Calculated properties

strontium calcium lead sulfide (SrCaPb₂S₆) in I-42m, No. 121 | SevenNet-l3i5 (machine-learned potential) | volume 28.0 Å³ per atom
Heusler Ni2FeSi in Fm-3m | MACE-MPA-0 (machine-learned potential) | elastic constant C11 151.1 GPa | elastic constant C12 187.4 GPa | elastic constant C44 91.16 GPa
Sc2LuAlO6 in P-6m2, +3% uniaxial strain along [0001], other dimensions held | r2SCAN meta-GGA | computed band gap 4.00 eV
epsilon-titanium dihydride, biaxial ε_∥ = -1%, (110) plane | PET-OMat-S (machine-learned potential) | energy relative to the unstrained cell 0.331 meV/atom | mean in-plane stress, positive in tension -0.824 GPa
lithium bismuth oxide (LiBiO₂) in P4mm, No. 99, biaxial ε_∥ = +1.5%, (100) plane | MACE-MPA-0+D3(BJ) (machine-learned potential) | volume 14.5 Å³ per atom [measured: unstrained LiBiO2 (Ibam): volume = 14.51 Å³/atom (diffraction)]
lithium copper sulfide (LiCuS) in F-43m, No. 216 | DFT (PBEsol) | mean electron effective mass 0.20 electron masses
Zr3TiSnAl3 in Pm | r2SCAN+D3(BJ) (remark: doubtful) | density of states at the Fermi level 0.514 states/eV per atom
scandium copper indium oxide (ScCu₂InO₄) in P2/m, No. 10, -4.5% uniaxial strain parallel to [100] | SevenNet-0 (machine-learned potential) | volume 13.4 Å³ per atom
SnSi3O8 in Cmmm, Cmm2 order | SevenNet-l3i5 (machine-learned potential) | volume 9.1 Å³ per atom
Sr2TiNbO6 in P4/mmm | SevenNet-l3i5 (machine-learned potential) | elastic constant C44 67.26 GPa
AlMoN2 in R-3m | PET-OMAD-S (machine-learned potential) | shear modulus (Hill average) 226.7 GPa | Young's modulus (Hill average) 546.9 GPa | elastic constant C11 578.0 GPa | elastic constant C12 173.9 GPa | elastic constant C13 155.3 GPa | elastic constant C33 667.8 GPa
WMo3N4 in P-6m2, +1% uniaxial strain along [1-100] | SevenNet-0 (machine-learned potential) | volume 10.3 Å³ per atom
ordered Ga₀.₅Al₀.₅N in P3m1, No. 156 | LAK | hole mass (harmonic mean over directions) 0.774 m_e
Sn₃S₅Se in P3m1, No. 156, under 1 GPa | r2SCAN+rVV10 | mean electron effective mass 0.38 electron masses
hafnium tungsten oxide (HfWO₄) in Pmn2₁, No. 31, biaxial ε_∥ = +1.2%, (001) plane | r2SCAN meta-GGA | density of states within about 0.4 eV of the Fermi level 0.382 states/eV per atom
Sr₂OTe in R-3m, No. 166 | DFT (PBE) | computed smallest direct gap 1.083 eV